Crystal, Symmetry, System, Method, Result, measured
trigonal Te, P3121, +2.25% uniaxial strain along [1-100], PBEsol, lattice constant a 4.387 Å; length of lattice vector c 5.914 Å; crystal density 6.537 g/cm3; average distance from each atom to its closest neighbor 2.903 Å; shortest bond length from Te to its first coordination sphere 2.900 Å; longest Te bond length in the first coordination shell 2.907 Å, "unstrained Te (hexagonal A8, P3121): a = 4.456, c = 5.927 Å (293 K); unstrained Te (hexagonal-rhombohedral, P3121): density = 6.25 g/cm³"
Ba2YPaO6, Fm-3m, at 5 GPa, r²SCAN, lattice constant a 8.693 Å; crystal density 6.983 g/cm3; average distance from each atom to its closest neighbor 2.338 Å; shortest bond length from Y to its first coordination sphere 2.199 Å; longest Y bond length in the first coordination shell 2.199 Å; relative volume variation -3.557 %, Ba2YPaO6 (Fm-3m) at ambient pressure: a = 8.718 Å (X-ray powder camera)
Sr2ScNiO5, Ima2, -, PBE+U, lattice constant a 15.18 Å; b 5.953 Å; length of lattice vector c 5.753 Å, -
wurtzite aluminum nitride, P6_3mc, biaxially strained by +0.75% in the (0001) plane, PBE, lattice constant a 3.152 Å; length of lattice vector c 4.995 Å; crystal density 3.167 g/cm3; average distance from each atom to its closest neighbor 1.911 Å; shortest bond length from Al to its first coordination sphere 1.911 Å; longest Al bond length in the first coordination shell 1.916 Å, "unstrained AlN (2H, P63mc): a = 3.114, c = 4.986 Å; unstrained AlN (P63mc): density = 3.3 g/cm³ (ceramic, AlN > 97%)"
Sb2WO6, Aea2, +3% biaxial strain in the (010) plane, PBEsol, lattice constant a 5.474 Å; b 16.20 Å; length of lattice vector c 5.583 Å; crystal density 7.020 g/cm3; average distance from each atom to its closest neighbor 1.929 Å; shortest bond length from Sb to its first coordination sphere 2.040 Å, "unstrained Sb2WO6 (tungstibite, P21212): density = 6.9 g/cm³ (single crystal)"
Ba2ZrTiO6, P4/mmm, at 16 GPa, PBEsol, lattice constant a 5.603 Å; length of lattice vector c 3.994 Å; crystal density 6.751 g/cm3; average distance from each atom to its closest neighbor 2.117 Å; shortest bond length from Ba to its first coordination sphere 2.801 Å; longest Ba bond length in the first coordination shell 2.813 Å, -
α-tin monoxide, -, -, rVV10, lattice constant a 3.890 Å; length of lattice vector c 4.947 Å; crystal density 5.975 g/cm3; average distance from each atom to its closest neighbor 2.267 Å; minimum Sn–neighbor distance d_min 2.267 Å, "a = 3.81 Å (tP4), density = 6.45 g/cm³ (tetragonal, 298 K)"
Co2Ni3Si10, R-3m, +0.8% biaxial strain in the (0001) plane, PBEsol, lattice constant a 3.804 Å; length of lattice vector c 46.18 Å; crystal density 4.949 g/cm3; average distance from each atom to its closest neighbor 2.288 Å; shortest bond length from Ni to its first coordination sphere 2.300 Å; longest Ni bond length in the first coordination shell 2.398 Å, -
Hf3Al3C5, P6_3/mmc, biaxially strained by -1% in the (0001) plane, PBEsol, lattice constant a 3.274 Å; length of lattice vector c 27.40 Å; crystal density 8.831 g/cm3; average distance from each atom to its closest neighbor 2.110 Å; shortest bond length from C to its first coordination sphere 1.890 Å; longest C bond length in the first coordination shell 2.323 Å, -
silicon carbide, Amm2, biaxially strained by +1% in the (001) plane, PBEsol, lattice constant a 3.118 Å; b 6.349 Å; length of lattice vector c 8.911 Å; crystal density 3.019 g/cm3; average distance from each atom to its closest neighbor 1.798 Å; shortest bond length from C to its first coordination sphere 1.647 Å, unstrained SiC (phase not stated): density = 3.17 g/cm³ (293 K)
CsPbBr2I, Amm2, -, PBEsol, lattice constant a 6.080 Å; b 11.72 Å; length of lattice vector c 12.24 Å; crystal density 4.771 g/cm3; average distance from each atom to its closest neighbor 3.134 Å; shortest bond length from I to its first coordination sphere 3.073 Å, -
Sn2CO2, I-4m2, -, PBE+D3(BJ), lattice constant a 3.498 Å; length of lattice vector c 11.84 Å; crystal density 6.454 g/cm3; average distance from each atom to its closest neighbor 2.042 Å, -
InGaPAs, Cm, -, PBEsol, lattice constant a 13.51 Å; b 4.064 Å; length of lattice vector c 11.55 Å; crystal density 5.044 g/cm3; average distance from each atom to its closest neighbor 2.436 Å; lattice angle β of the conventional cell 115.3 °, -
spinel zinc indate, -, uniaxial strain ε = +1% along [111], PBE, lattice constant a 9.068 Å; crystal density 6.397 g/cm3; average distance from each atom to its closest neighbor 2.103 Å; shortest bond length from O to its first coordination sphere 2.058 Å; longest O bond length in the first coordination shell 2.212 Å; avg. transverse strain ε_T -0.277 %, -
NbW2MoS8, P3m1, -, PBE+D3(BJ), lattice constant a 3.187 Å; length of lattice vector c 24.04 Å; crystal density 6.386 g/cm3; average distance from each atom to its closest neighbor 2.419 Å; shortest bond length from S to its first coordination sphere 2.407 Å; longest S bond length in the first coordination shell 2.441 Å, -
ScCu2InO4, P2/m, +0.5% biaxial strain in the (001) plane, PBE, lattice constant a 5.775 Å; b 3.319 Å; length of lattice vector c 6.072 Å; crystal density 5.266 g/cm3; average distance from each atom to its closest neighbor 1.929 Å; shortest bond length from In to its first coordination sphere 2.202 Å, -